DFT results

Calculations on rhombohedral chromium tribromide (-1.5% biaxial strain in (0001), no Poisson relaxation) with r2SCAN+rVV10 yield a magnetization M of 0.75 μ_B/atom. As measured, unstrained CrBr3 (layered rhombohedral, R-3) has a saturation moment per atom of 0.75 μB (magnetization).
With DFT-PBE, we obtain for Ba2Pd4PAs3 [P4mm] a V/N of 22.4 Å³ per atom.
With DFT (LDA), we obtain for platinum ditelluride [P-3m1] a DOS within ~0.2 eV of E_F of 0.432 states/eV per atom.
Calculations on CoNi3Si8 [Pm-3m] with DFT-PBE (remark: doubtful) yield a DOS within ~0.4 eV of E_F of 0.168 states/eV per atom.
With WC, we obtain for SiO2 [Pna21] a V/N of 13.5 Å³ per atom. In experiments on SiO2 (P3221), the volume is 12.56 Å³/atom (298 K, diffraction).
Calculations on alpha-tin selenide [Pnma] (+1% uniaxial deformation along [100]) with rev-vdW-DF2 yield a strain energy of 0.430 meV/atom and an applied uniaxial stress (σ > 0 for tension) of 0.533 GPa.
Calculations on KTi2CP [P4mm] with DFT (LDA) yield a V/N of 20.7 Å³ per atom.
Calculations on indium [C2/m] with PET-OMAD-S (machine-learned potential) yield a V/N of 25.7 Å³ per atom. Measurements on In (I4/mmm) find a volume of 26.02 Å³/atom (diffraction).
Calculations on MoV3Se8 [C2/m] with HSEsol yield a largest local spin magnetic moment μ_spin of 1.891 μB.
With WC, we obtain for BaS [P63/mmc] (+2.4% uniaxial strain along [1-100], other dimensions held) a calculated min. direct gap of 2.287 eV. As measured, unstrained BaS (NaCl type, Fm-3m) has a smallest direct gap of 3.94 eV (single crystal, 2 K, direct gap at X point).
Calculations on InGa3As4 [Cm] (+1.6% biaxial strain in (100), no Poisson relaxation) with DFT-PBE yield a strain energy of 5.424 meV/atom and an average in-plane stress (tensile positive) of 2.143 GPa.
With DFT-PBEsol, we obtain for t-hafnium oxide (-1.5% biaxial strain parallel to (001)) an ε_s of 40.6. When unstrained HfO2 (phase not stated) is measured, the static permittivity is 25 (298 K).